Calculated properties

Within r²SCAN+rVV10, orthorhombic Na2CaHg (Pmmn, No. 59) is found to have a hyperbolic bandwidth of 0.00 eV, a C* of 4, a CIELAB L* of 89, a red–green coordinate a* of -3, a b* of 3 and a minimum plasma frequency over polarization directions of 3.63 eV.

Within G0W0 with spin-orbit coupling, orthorhombic BaZrO3 (barium zirconate) (Imma, No. 74) is found to have a computed band gap of 5.22 eV. As measured, BaZrO3 (Pm-3m) has a band gap of 5.02 eV (powder, diffuse reflectance).

pyrite platinum diphosphide was studied in DFT-r2SCAN, where its TDDFT absorption depth at 30.4 nm equals 24.6 nm, its TDDFT absorption depth at 58.4 nm equals 9.0 nm, its reflectivity at 30.4 nm (TDDFT) equals 0.71 % and its reflectivity at 58.4 nm (TDDFT) equals 27.7 %.

tetragonal CsLaW2O8 (cesium lanthanum double tungstate) (I-4, No. 82) was studied in DFT-r2SCAN, where its theoretical density equals 6.49 g/cm3, its energy relative to competing phases equals 91 meV per atom and its E_coh equals 6.28 eV atom⁻¹.

monoclinic TaOI2 (C2/m, No. 12) was studied in r²SCAN+rVV10, where its formation energy equals -1.47 eV atom⁻¹.

RbKI2Br4 (P2/m) was studied in r²SCAN+rVV10 (remark: without LO-TO splitting), where its highest phonon wavenumber at q = 0 (without LO–TO splitting) equals 169 1/cm.

Within r²SCAN+D4 with independent particles and HSE06's gap, at long wavelengths, NbOBr2 (P-1) (gap: HSE06, wavelength: 473, thickness: 500) is found to have a long-wavelength refractive index (IPA) of 2.35 and a long-wavelength birefringence in the independent-particle approximation of 0.412.

Within the Bethe-Salpeter equation (on r²SCAN's bands), Sr(OH)Cl (P63mc) is found to have a total oscillator strength density of the lowest-lying bright exciton of 6.89 per nm³, a ΔE_ST of 247.8 meV, an oscillator strength f of the lowest-energy bright exciton, maximized over light polarization of 10.3 per nm³, a lowest singlet exciton binding energy from the Bethe–Salpeter equation of 0.919 eV, an energy of the first bright exciton relative to the lowest singlet exciton of 0.000 meV and an offset above S_1 of the lowest singlet exciton that is not optically dark of 0.000 meV.

Within Boltzmann equation in r²SCAN+rVV10, rhombohedral CsNa2Ag3Sb2 (R-3m, No. 166) (temperature: 300) is found to have an average lattice thermal conductivity at 300 K from the Boltzmann transport equation with r2SCAN of 0.71 W m-1 K-1.

tetragonal CaAg2Si2 (I4/mmm, No. 139) was studied in DFT-PBE, where its theoretical density equals 5.34 g/cm3, its energy relative to competing phases equals -16 meV per atom, its E_coh equals 3.51 eV atom⁻¹ and its DOS at the Fermi level equals 0.28 per eV per atom.

Within DFT-HSE06, RhIrBeB2 (P4/nmm) is found to have a formation energy of -0.54 eV atom⁻¹.

tetragonal Ti5N4H (I4/m, No. 87) was studied in DFT-PBEsol, where its volume equals 9.2 A^3/atom.